{"compound": "LiCuO2", "space_group": "Cmcm, no. 63", "method": "MACE-MPA-0 (machine-learned potential)", "cell volume per atom [Å³/atom]": 11.2}
{"compound": "Cd4HgSe2Te3", "space_group": "Imm2, no. 44", "method": "GGA-PBEsol", "cell volume per atom [Å³/atom]": 31.8}
{"compound": "La2Mn2N3Cl3", "space_group": "P-6m2, no. 187", "method": "PET-OMat-S (machine-learned potential)", "cell volume per atom [Å³/atom]": 19.8}
{"compound": "AlB2As3", "space_group": "Cmc21, no. 36", "system": "at 16 GPa", "method": "PET-OMat-S (machine-learned potential)", "cell volume per atom [Å³/atom]": 14.8}
{"compound": "NaCl-type YS", "method": "r2SCAN meta-GGA", "cell volume per atom [Å³/atom]": 21.1, "lab value": "volume 20.65 Å³/atom (diffraction)"}
{"compound": "FeCoPt2", "space_group": "Cmmm, no. 65", "method": "PET-OMat-S (machine-learned potential)", "cell volume per atom [Å³/atom]": 13.8}
{"compound": "Eu2Pd4Bi5", "space_group": "P21/m, no. 11", "method": "PBE+U", "cell volume per atom [Å³/atom]": 25.5}
{"compound": "ScIn2GaO6", "space_group": "R3, no. 146", "system": "+1.2% biaxial strain in the (0001) plane", "method": "GGA-PBE", "cell volume per atom [Å³/atom]": 12.2}
{"compound": "alpha-Al2O3", "system": "-3.6% biaxial strain in the (0001) plane", "method": "DFT-LDA", "cell volume per atom [Å³/atom]": 8.0, "lab value": "unstrained Al2O3 (R-3c): volume 8.50 Å³/atom (diffraction)"}
{"compound": "HgZnS2", "space_group": "R3m", "method": "PBE+D3(BJ)", "cell volume per atom [Å³/atom]": 22.7}
{"compound": "Au3Se2", "space_group": "P4mm, no. 99", "method": "PET-OMat-S (machine-learned potential)", "cell volume per atom [Å³/atom]": 22.1}
{"compound": "AuGaTe2", "space_group": "P4/nmm, no. 129", "system": "+1.5% biaxial strain in the (001) plane", "method": "MACE-MPA-0 (machine-learned potential)", "cell volume per atom [Å³/atom]": 25.7}
{"compound": "Mn2AuZn", "space_group": "P4/mmm, no. 123", "method": "PET-OMat-S (machine-learned potential)", "remark": "not the ground state", "cell volume per atom [Å³/atom]": 15.3}
{"compound": "Ni2Cu5", "space_group": "C2/m", "system": "-2% biaxial strain in the (001) plane", "method": "EAM (force field)", "cell volume per atom [Å³/atom]": 11.5}
{"compound": "In5AlSb6", "space_group": "Cm, no. 8", "system": "-0.75% uniaxial strain along [010]", "method": "GGA-PBE", "cell volume per atom [Å³/atom]": 35.3}
{"compound": "PbTiO3", "space_group": "P63/mmc, no. 194", "method": "PET-OMat-S (machine-learned potential)", "cell volume per atom [Å³/atom]": 12.9, "lab value": "PbTiO3 (P4mm): volume 12.63 Å³/atom (diffraction)"}
{"compound": "simple cubic Bi", "method": "PBE+SOC", "cell volume per atom [Å³/atom]": 36.0, "lab value": "Bi (R-3m): volume 35.07 Å³/atom (78 K, diffraction)"}
{"compound": "Ga3Al2As2Sb3", "space_group": "Imm2", "method": "GGA-PBEsol", "cell volume per atom [Å³/atom]": 26.4}
{"compound": "wurtzite ZnS", "method": "PBE+D3(BJ)", "cell volume per atom [Å³/atom]": 19.8, "lab value": "volume 19.81 Å³/atom (diffraction)"}
{"compound": "ScAl3O6", "space_group": "R32, no. 155", "system": "R32 order with 50% unlike pairs", "method": "rigid-ion Morse (force field)", "cell volume per atom [Å³/atom]": 9.3}
{"compound": "TaNbI8", "space_group": "P422", "method": "PET-OMat-S (machine-learned potential)", "remark": "doubtful: it relaxed to a cell whose proportions differ from the given one's by over 8%", "cell volume per atom [Å³/atom]": 54.3}
{"compound": "TaNbW2Si8", "space_group": "Cmmm, no. 65", "system": "Cmmm order with 100% unlike pairs", "method": "GGA-PBEsol", "cell volume per atom [Å³/atom]": 13.9}
{"compound": "AlVO4", "space_group": "I-4m2", "system": "+1% biaxial strain in the (100) plane", "method": "CHGNet 0.3.0 (machine-learned potential)", "cell volume per atom [Å³/atom]": 10.6}
{"compound": "InAlSbAs", "space_group": "Pmm2, no. 25", "method": "GGA-PBE", "cell volume per atom [Å³/atom]": 29.7}